Computed values

MnV4S8 [P6_3/mmc] | DFT (r2SCAN) | incompressibility 59 GPa
KBrO3 [R3m] | DFT (r2SCAN) | incompressibility 22 GPa; vs measured: bulk modulus 18.8 GPa (powder, high-pressure X-ray diffraction)
HoFe2Ge2 [I4/mmm] | DFT (r2SCAN) | incompressibility 116 GPa
YbNi2B2C [I4/mmm] | DFT (r2SCAN) | incompressibility 185 GPa
Sr2CaInN [P4/mmm] | r2SCAN+rVV10 | incompressibility 46 GPa
Ca2RhCu3Ga4 [P-4m2] | DFT (r2SCAN) | incompressibility 87 GPa
LaZn11 [I41/amd] | DFT (r2SCAN) | incompressibility 92 GPa
Pb2B2O5 [P1] | DFT (r2SCAN) | incompressibility 51 GPa
Ta2Pd [P4/nmm] | DFT (r2SCAN) | incompressibility 210 GPa
LaIrCuGa5 [Imm2] | DFT (r2SCAN) | incompressibility 98 GPa
Ti3VRh2 [P4/mmm] | DFT (r2SCAN) | incompressibility 175 GPa
La5MgCu4 [P4/mmm] | DFT (r2SCAN) | incompressibility 49 GPa